DFT results

4H-SiC (P63mc) (+0.8% uniaxial strain along [11-20]) was studied in MEAM (force field), where its volume equals 10.4 Å^3/atom. In experiments on unstrained SiC (R3m), the volume is 10.35 Å³/atom (diffraction). MgGeO3 (#51) was studied in DD-RSH-CAM, where its calculated minimum direct band gap equals 6.011 eV. Measurements on MgGeO3 (Pbca) find an optical gap of 5.68 eV (polycrystal, 295 K, diffuse reflectance).